First-principles data

We ran SevenNet-l3i5 (machine-learned potential) on Ni₆Pd₂GeSi₃ (space group Pm) and found that its polycrystalline shear modulus in the Voigt-Reuss-Hill approximation is 36.35 GPa, its aggregate Young's modulus Y (VRH) is 101.0 GPa, its isotropic Poisson ratio (VRH) is 0.389, its speed of sound (longitudinal, polycrystalline) is 4.950 km/s, its isotropic aggregate V_S is 2.111 km/s and its θ_D from the mean sound velocity is 308.2 K.

When L12 Ni3Fe (space group Pm-3m) is calculated with MACE-MPA-0 (machine-learned potential), the polycrystalline shear modulus in the Voigt-Reuss-Hill approximation is 103.2 GPa, the aggregate Young's modulus Y (VRH) is 266.4 GPa, the C11 is 307.8 GPa, the C12 is 164.3 GPa, the C44 is 131.7 GPa and the isotropic Poisson ratio (VRH) is 0.291. Measurements on it find a C11 of 246 GPa (298 K), a C12 of 153.8 GPa (rectangular parallelepiped resonance) and a C44 of 124 GPa (298 K).